{"formula": "rock-salt BaSe", "sg": "Fm-3m, #225", "experiment": "electronic permittivity = 4.97 (rock-salt)", "xc": "DFT-HSE06", "electronic contribution to the dielectric constant": 4.67}
{"formula": "monoclinic KEuPSe4", "sg": "P21/m, #11", "experiment": "a = 6.847, b = 6.952, c = 9.044 Å (crystal structure refinement, on the paper's own axes)", "xc": "revPBE", "lattice constant a [Å]": 7.087, "length of lattice vector b [Å]": 7.120, "unit-cell edge length c [Å]": 9.548, "β angle [°]": 107.30}
{"formula": "Bi2Ge3O9", "sg": "P63/m", "experiment": "volume = 14.86 Å³/atom (diffraction)", "xc": "PBE+D3", "atomic volume [Å^3/atom]": 15.2}
{"formula": "monoclinic InTaO4", "experiment": "bulk modulus = 179 GPa (powder, X-ray diffraction under pressure)", "xc": "HSEsol", "B0 [GPa]": 202}